Computed values

compound  symmetry  case  method  result  lab value
Ti3HfO8  No. 115  -  PBE  cell volume per atom 10.4 Å3/atom  -
strontium iodide (SrI2)  No. 62  +1.5% uniaxial strain along [100], other dimensions held  HSE06@PBE  calculated band-gap energy 4.68 eV  -
Sn2GeSi  No. 25  -  PBEsol  mean density of states in a window of roughly ±0.2 eV centred on E_F 0.056 states/eV per atom  -
SnSiO4  No. 3  -  rigid-ion Morse (force field)  cell volume per atom 16.0 Å3/atom  -
Bi2Te3  -  sheet  PBE  EA 4.51 eV  -
epsilon-Cu3Sn  Pmmn  -  PET-OMAD-S (machine-learned potential)  cell volume per atom 13.8 Å3/atom  volume = 14.05 Å³/atom (diffraction)
Ti2GeSi  P4/mmm  -  PBE  mean density of states in a window of roughly ±0.2 eV centred on E_F 0.613 states/eV per atom; Fermi-surface average of v_F 3.782 10⁵ m/s  -
Ag4ScMg3  No. 123  P4/mmm order with 33% unlike pairs  PBE  cell volume per atom 19.0 Å3/atom  -
GeSi3  No. 156  at 2 GPa  PBE  cell volume per atom 20.7 Å3/atom  -
Ga5As4Sb  Imm2  +1.5% biaxial strain in the (010) plane, other dimensions held  GFN1-xTB (tight binding)  strain energy per atom 4.452 meV/atom; ⟨σ_∥⟩ (tension positive) 1.831 GPa  -
Ge3Si2  R-3m  -1.2% biaxial strain in the (0001) plane  PBEsol  strain energy per atom 3.902 meV/atom; ⟨σ_∥⟩ (tension positive) -2.368 GPa  -
CuPtZr2  No. 123  -  EAM (force field)  bulk modulus B 131 GPa  -